DFT results

Q: What does r²SCANh give for RhGa7In6Ag14O28 [P-3]?
A: The energy of formation is -1.26 eV/atom.

Task: estimate the DFT (r2SCAN) result for GaIn3N4 [Pmc2_1].
Answer: energy of formation -0.22 eV/atom

Task: estimate the DD-r²SCANH with spin-orbit coupling result for wurtzite-derived β-GaCuO2.
Answer: theoretical band gap 1.81 eV
Measurements on GaCuO2 (Pna21) find a band gap of 1.47 eV (powder, diffuse reflectance absorption edge).

Task: estimate the r²SCAN+rVV10 result for Be6CdH12 [R-3].
Answer: volume 9.7 Å³/atom